Calculated properties

Q: What does HSE06 give for La4IrRh3Au2 [Cm]?
A: The D(E) averaged from about 0.2 eV below to about 0.2 eV above EF is 0.435 states/eV per atom.

Task: estimate the SCAN result for Hf4Nb4Mo [I4/mmm] (+2.4% uniaxial strain along [100]).
Answer: D(E) averaged from about 0.2 eV below to about 0.2 eV above EF 1.405 states/eV per atom

Task: estimate the PBEsol result for tetragonal ordered Fe₂NiIn₀.₅Ga₀.₅ [P4̄m2] (keeping the Fe₄Ni₂AlGa lattice).
Answer: D(E) averaged from about 0.2 eV below to about 0.2 eV above EF 0.605 states/eV per atom, spin polarisation of the electronic states near the Fermi level -22.37 % and max. atomic spin moment ms 2.591 μ_B

Q: What does r2SCAN give for Cu3AsS4 [P-43m] (-2.4% biaxial strain in the (001) plane)?
A: The D(E) averaged from about 0.2 eV below to about 0.2 eV above EF is 0.249 states/eV per atom, the strain-induced change in total energy is 6.578 meV atom⁻¹ and the mean in-plane normal stress in the tension-positive convention is -2.233 GPa.

Q: What does vdW-DF3-opt1 give for tetragonal Ti₄CuAl [P4/mmm] ((110) biaxial strain, ε = -1.5%)?
A: The D(E) averaged from about 0.2 eV below to about 0.2 eV above EF is 0.893 states/eV per atom.

Task: estimate the PBEsol result for hexagonal La₃RhAl₃Sn₂ [P6̄2m].
Answer: D(E) averaged from about 0.2 eV below to about 0.2 eV above EF 0.390 states/eV per atom

Q: What does PBEsol give for Ba2Pd6GaAs [R-3m]?
A: The D(E) averaged from about 0.2 eV below to about 0.2 eV above EF is 0.325 states/eV per atom, the VRH shear modulus G is 22.88 GPa, the Young's modulus E in the Hill approximation is 63.40 GPa, the elastic modulus C11 is 142.9 GPa, the elastic modulus C12 is 71.01 GPa and the elastic modulus C13 is 72.79 GPa.

Experiment gives SrRuO3 (Pnma) at ambient pressure an ordered moment of 1.4 μB (for Ru, neutron powder diffraction).
Q: What does PBEsol give for tetragonal perovskite SrRuO₃ [I4/mcm] (pressure: 1.5 GPa)?
A: The D(E) averaged from about 0.2 eV below to about 0.2 eV above EF is 0.541 states/eV per atom, the spin polarisation of the electronic states near the Fermi level is -20.19 % and the max. atomic spin moment ms is 0.845 μ_B.

Q: What does LDA give for tetragonal LaCrSi [P4/nmm] (remark: doubtful: the run may have ended in a false, metastable or unconverged electronic or spin state)?
A: The D(E) averaged from about 0.2 eV below to about 0.2 eV above EF is 1.586 states/eV per atom and the max. atomic spin moment ms is 0.000 μ_B.

Q: What does r2SCAN+rVV10 give for CaNi2GeSi [P4/nmm]?
A: The D(E) averaged from about 0.2 eV below to about 0.2 eV above EF is 0.492 states/eV per atom.

Task: estimate the r2SCAN+rVV10 result for orthorhombic ordered ScMn₂Si₀.₅Ge₀.₅C [Amm2].
Answer: D(E) averaged from about 0.2 eV below to about 0.2 eV above EF 0.406 states/eV per atom, spin polarisation of the electronic states near the Fermi level -11.63 % and max. atomic spin moment ms 1.818 μ_B

Q: What does PBEsol give for CaFe5 [P6/mmm]?
A: The D(E) averaged from about 0.2 eV below to about 0.2 eV above EF is 0.977 states/eV per atom, the spin polarisation of the electronic states near the Fermi level is 3.22 % and the max. atomic spin moment ms is 1.993 μ_B.